Mg4 O5 Zn1 (space group I4/m), -2% isotropic strain within the (001) plane / PET-OMAD-S (machine-learned potential) / volume 9.2 Å³ per atom
pyrite-type platinum diphosphide (space group Pa3̄), +1.5% isotropic strain within the (001) plane / DFT (PBEsol) / volume 15.8 Å³ per atom [observed: unstrained PtP2 (Pa-3): volume 15.40 Å³/atom (diffraction)]
Ga1 In1 Sc2 Se6 (space group R3), +2% isotropic strain within the (0001) plane / DFT (PBEsol) / volume 24.0 Å³ per atom
Cd1 Co3 Mg2 O6 (space group R3) / MACE-MPA-0 (machine-learned potential) (remark: not the ground state) / volume 12.9 Å³ per atom
KLiAu2S2 (space group Amm2), +1.6% biaxial strain in the (001) plane / DFT (PBE) / volume 27.0 Å³ per atom
Al1 Cd1 Ga1 S4 (space group I4̄) / MACE-MPA-0 (machine-learned potential) / volume 23.3 Å³ per atom
O3 Se1 Sn2 (space group R3̄m) / SevenNet-l3i5 (machine-learned potential) / volume 17.5 Å³ per atom
ZnGeN2 (space group P21/c), -0.75% biaxial strain in the (001) plane / DFT (PBEsol) / volume 11.9 Å³ per atom [observed: unstrained ZnGeN2 (Pna21): volume 11.40 Å³/atom (diffraction)]
TaMoSSe3 (space group P3m1) / rev-vdW-DF2 / volume 20.6 Å³ per atom
Cd1 Mg5 O6 (space group C2/m), +0.75% isotropic strain within the (001) plane / DFT (PBEsol) / volume 10.1 Å³ per atom
Hf1 O8 Zr3 (space group P4̄m2), -1.5% isotropic strain within the (001) plane / DFT (PBE) / volume 11.2 Å³ per atom
Ni5Te8 (space group P-3m1), +1.6% biaxial strain in the (11-20) plane / PET-OMat-S (machine-learned potential) / volume 22.0 Å³ per atom
aluminum nitride, +0.75% isotropic strain within the (0001) plane / PET-MAD-S 1.6 (machine-learned potential) / volume 10.5 Å³ per atom [observed: unstrained AlN (P63mc): volume 10.43 Å³/atom (diffraction)]
Al4 Ni3 Pt1 (space group Cmmm) / DFT (PBEsol) / volume 12.4 Å³ per atom
Cd2 Hg1 S3 (space group I4̄m2) / DFT (PBE) / volume 25.9 Å³ per atom
Al3 Co1 Ni1 (space group R3m), -3% isotropic strain within the (0001) plane / PET-OMat-S (machine-learned potential) / volume 13.3 Å³ per atom
Co1 Ni1 Ru1 Si6 (space group P3m1) / DFT (PBEsol) / volume 13.4 Å³ per atom
Hf3WO8 (space group C222) / PET-OMat-S (machine-learned potential) / volume 14.1 Å³ per atom
Mo1 Ni1 P2 (space group P6₃/mmc), [0001] axis strained uniaxially by +2.4% / DFT (PBE) / volume 13.7 Å³ per atom
monoclinic WO3 (space group P21/c), -0.8% uniaxial strain along [100] / PET-OMAD-S (machine-learned potential) / volume 13.7 Å³ per atom [observed: unstrained WO3 (P21/c): volume 13.22 Å³/atom (diffraction)]
Co2 Ge6 Mn3 Ni1 (space group Cmmm) / DFT (PBEsol) / volume 13.9 Å³ per atom
MgZnF4 (space group Cmmm) / DFT (LDA) / volume 11.0 Å³ per atom
Ge1 O4 Si1 (space group C2), +0.75% isotropic strain within the (001) plane / PET-OMat-S (machine-learned potential) / volume 16.5 Å³ per atom
manganese bismuth (space group P6₃/mmc), -0.75% isotropic strain within the (112̄0) plane / DFT (PBE) / volume 23.7 Å³ per atom
orthorhombic perovskite potassium niobate / DFT (PBEsol) / volume 12.8 Å³ per atom [observed: volume 12.94 Å³/atom (diffraction)]
O8 Si1 Ti3 (space group C2/m), +1% isotropic strain within the (001) plane / GFN1-xTB (tight binding) / volume 9.0 Å³ per atom
As1 Hg1 I2 N1 (space group Amm2) / DFT (LDA) / volume 29.4 Å³ per atom
Ge5 Si3 Sn2 (space group I4̄m2), -2.4% isotropic strain within the (001) plane / MACE-MPA-0 (machine-learned potential) / volume 23.8 Å³ per atom
WC-type niobium nitride / DFT (PBE) / volume 10.9 Å³ per atom [observed: volume 10.44 Å³/atom (diffraction)]
Cd1 Cl8 Li6 (space group Fm3̄m) / MACE-MPA-0 (machine-learned potential) / volume 19.1 Å³ per atom
Pt1 Si4 Ti1 Zr2 (space group Pm), +1% isotropic strain within the (001) plane / PET-MAD-S 1.6 (machine-learned potential) / volume 16.9 Å³ per atom
Cd5 Mg1 S5 Se1 (space group P31m) / DFT (r2SCAN) / volume 25.5 Å³ per atom